MgCdTe2 (P-4m2, No. 115), +1.2% [001] uniaxial strain by DFT-PBEsol → atomic volume 33.9 Å³/atom
rutile TiO2 (P42/mnm), -1.2% biaxial strain in the (001) plane by DFT-PBEsol → atomic volume 10.2 Å³/atom; vs measured: unstrained TiO2 (P42/mnm): volume 10.38 Å³/atom (diffraction)
cubic perovskite BaNbO3 (Pm-3m) by DFT-r2SCAN → atomic volume 13.8 Å³/atom; vs measured: volume 13.18 Å³/atom (diffraction)
Cd2SeTe (R3m, No. 160), -1% isotropic strain within the (0001) plane by bond-order (force field) → atomic volume 30.3 Å³/atom
Ni6InAs (P4/mmm), -1.2% biaxial strain in the (100) plane by DFT-PBE → atomic volume 12.2 Å³/atom
C15 ZrFe2 (Fd-3m, No. 227) by DFT-PBE → atomic volume 14.5 Å³/atom; vs measured: volume 14.83 Å³/atom (diffraction)
LaLuAl2O6 (R32, No. 155), under 8 GPa by DFT-PBE → atomic volume 10.3 Å³/atom
CoNi4Si10 (R-3m, No. 166), -1% [0001] uniaxial strain by MACE-MPA-0 (machine-learned potential) → atomic volume 13.3 Å³/atom
TaNbO4 (Cmmm, No. 65), under 12 GPa by DFT (LDA) → atomic volume 11.2 Å³/atom
Sr2ZrSnO6 (Fm-3m, No. 225) by DFT-PBEsol → atomic volume 13.7 Å³/atom
rock-salt YSb (Fm-3m, No. 225) by PET-OMat-S (machine-learned potential) → atomic volume 29.9 Å³/atom; vs measured: volume 29.28 Å³/atom (diffraction)
In6P5As (C222, No. 21), -0.8% isotropic strain within the (001) plane by GFN1-xTB (tight binding) → atomic volume 26.7 Å³/atom
Pb3Zr2TiO9 (Amm2, No. 38) by SevenNet-0 (machine-learned potential) → atomic volume 14.5 Å³/atom
GeSiO4 (Pmn2_1, No. 31) by DFT-PBEsol → atomic volume 8.6 Å³/atom
MgAl (R-3m, No. 166), -3% [1-100] uniaxial strain by PET-OMat-S (machine-learned potential) → atomic volume 19.2 Å³/atom
CdZnS2 (P3m1) by PET-OMat-S (machine-learned potential) → atomic volume 23.1 Å³/atom
TaVCN (P4/mmm, No. 123) by PET-MAD-S 1.6 (machine-learned potential) → atomic volume 10.0 Å³/atom
HBr phase III by MACE-MPA-0+D3(BJ) (machine-learned potential) (remark: doubtful: it relaxed to a cell whose proportions differ from the given one's by over 8%) → atomic volume 23.8 Å³/atom; vs measured: volume 23.36 Å³/atom (diffraction)
LuMo6S8 (R-3) by PET-OMat-S (machine-learned potential) → atomic volume 17.9 Å³/atom
SrGd2Ta2O9 (Cmc2_1, No. 36) by PBE+U → atomic volume 14.1 Å³/atom
Ag2InSn (P3m1), -0.8% biaxial strain in the (0001) plane by PET-MAD-S 1.6 (machine-learned potential) → atomic volume 21.6 Å³/atom
CuBiOTe (P4/nmm, No. 129) by PET-OMAD-S (machine-learned potential) → atomic volume 19.1 Å³/atom
diamond cubic Si (Fd-3m) by DFT (LDA) → atomic volume 19.6 Å³/atom; vs measured: volume 20.02 Å³/atom (298 K, diffraction)
InBSH4 (F-43m) by DFT-PBEsol → atomic volume 9.7 Å³/atom
MnZn (Pm-3m, No. 221) by DFT (LDA) → atomic volume 12.2 Å³/atom; vs measured: volume 14.47 Å³/atom (diffraction)
rhombohedral Bi (R-3m, No. 166), -0.5% isotropic strain within the (0001) plane by rSCAN → atomic volume 36.7 Å³/atom; vs measured: unstrained Bi (R-3m): volume 35.39 Å³/atom (diffraction)
V3Cr2C (P4_132, No. 213) by DFT-PBE → atomic volume 11.6 Å³/atom
Ni4AuCuSn2 (R-3m, No. 166) by PET-OMat-S (machine-learned potential) → atomic volume 14.1 Å³/atom
CuAu-ordered InGaP2 (P-4m2) by DFT (LDA) → atomic volume 22.1 Å³/atom
Lu2ScIn9 (P-3m1, No. 164), -2.4% isotropic strain within the (11-20) plane by PET-OMAD-S (machine-learned potential) → atomic volume 22.3 Å³/atom
Li8CoO6 (P6_3cm, No. 185) by CHGNet 0.3.0 (machine-learned potential) → atomic volume 9.6 Å³/atom
Hf2InC MAX phase, +4.5% isotropic strain within the (0001) plane by DFT-PBE → atomic volume 19.0 Å³/atom